DFT results

stannic selenide (space group R-3m, No. 166); vdW-DF2; average volume per atom 30.5 Å³/atom; vs lab value: SnSe2 (P-3m1): volume 25.73 Å³/atom (diffraction)
LiLa2NbO6 (space group P21/c, No. 14); PBEsol; average volume per atom 12.7 Å³/atom
La4ScGa3O12 (space group P-1, No. 2); PBEsol; average volume per atom 12.1 Å³/atom
YZn2AlGa (space group Pma2); PBEsol; average volume per atom 17.7 Å³/atom